DFT results

Ga3Al3P2Sb4 (P3m1, #156) by DFT-r2SCAN => energy of formation -0.26 eV per atom
Li2AcBS4 (I-42m, #121) by DFT-PBEsol => bulk modulus 68 GPa
K (Im-3m, #229), biaxial ε_∥ = +1%, (001) plane by DFT-PBEsol => theoretical band gap 0.00 eV [experiment: unstrained K (Im-3m): band gap 0 eV (a metal, no gap)]
ScNiAs (F-43m), -0.5% biaxial strain in the (001) plane by DFT-r2SCAN => energy relative to the unstrained cell 0.705 meV/atom, mean in-plane stress, positive in tension -1.230 GPa